Compound, Symmetry, System, Functional, Remark, Result, experiment
triclinic La6SnP2Se3, "P-1, no. 2", "chlorine-for-selenium substitution (ClSe) (site 1 of 2), 1 in 9", HSE06, -, density of states within about 0.4 eV of the Fermi energy 0.311 states/eV per atom, -
trigonal SnGe14C, "P3m1, no. 156", "neutral interstitial carbon (C_i), 48-atom cell", BEEF-vdW, -, density of states within about 0.4 eV of the Fermi energy 0.098 states/eV per atom, -
β-MgMoO4, -, "copper-for-molybdenum substitution (CuMo) (site 1 of 2), 1 in 4", PBEsol, -, theoretical maximum gap around the Fermi energy 1.459 eV; theoretical energy gap between occupied and unoccupied states 0.230 eV, "MgMoO4 (C2/m): optical gap = 4.97 eV (the energy at which the edge's Urbach tails converge, from 100 to 500 K, by optical absorption, on a single crystal)"
tetragonal BaMg4Ge2Si, "P4/mmm, no. 123", "neutral silicon vacancy (VSi), 32-atom cell, from the pure elements", r2SCAN, -, E_form 2.12 eV, -
orthorhombic NbRu3Ni2Al4, "Amm2, no. 38", "neutral niobium vacancy (VNb), 40-atom cell", HSE06, -, density of states within about 0.4 eV of the Fermi energy 0.216 states/eV per atom, -
orthorhombic CaMgCu, "Pbcm, no. 57", "aluminum-for-magnesium substitution (AlMg), 1 in 8", LDA, doubtful: it includes the strain energy of another functional's geometry, substitutional energy -0.55 eV, -
tetragonal Sc3Ru2Au, "P4/mmm, no. 123", -, SevenNet-0 (machine-learned potential), -, cell volume per atom 17.7 Å³/atom, -
monoclinic HfTa5C6, "C2/m, no. 12", "titanium-for-tantalum substitution (TiTa) (site 3 of 3), 1 in 15", PBEsol, -, density of states within about 0.4 eV of the Fermi energy 0.280 states/eV per atom, -
orthorhombic Sr3Mg2Au3Sn, "Amm2, no. 38", -, r2SCAN, doubtful, density of states within about 0.2 eV of the Fermi energy 0.556 states/eV per atom, -
Ag2HgSnSe2Te2, Fmm2, -, r2SCAN, -, density of states within about 0.4 eV of the Fermi energy 0.126 states/eV per atom, -
monoclinic CdSrCa3O5, "Cm, no. 8", -, r2SCAN, -, mixing energy relative to CdSr4O5 and CdCa4O5 in the C2/m structure 15.08 meV/atom, -
Ti2PtNiGe2, P-4m2, "Si substituting for Ge, 1 in 8", GW (G₀W₀@r2SCAN), -, theoretical maximum gap around the Fermi energy 0.813 eV; theoretical energy gap between occupied and unoccupied states 0.813 eV, -
YZrGe, -, "slab cut parallel to the (100) plane, about 8 Å thick (on the ordered crystal's own axes)", WC, -, density of states within about 0.2 eV of the Fermi energy 1.001 states/eV per atom, -
(10-11) hexagonal Au3Cu surface, "P63/mmc, no. 194", 10.1 Å film, HSE06, -, work function 4.72 eV, -
tetragonal Cs2MoOBr5, "I4mm, no. 107", -, PBEsol, -, cell volume per atom 32.9 Å³/atom, -
monoclinic Pt2S2SeTe, "P2/m, no. 10", "neutral antisite platinum on the tellurium sublattice (PtTe), 24-atom cell", LDA, -, density of states within about 0.4 eV of the Fermi energy 0.167 states/eV per atom, -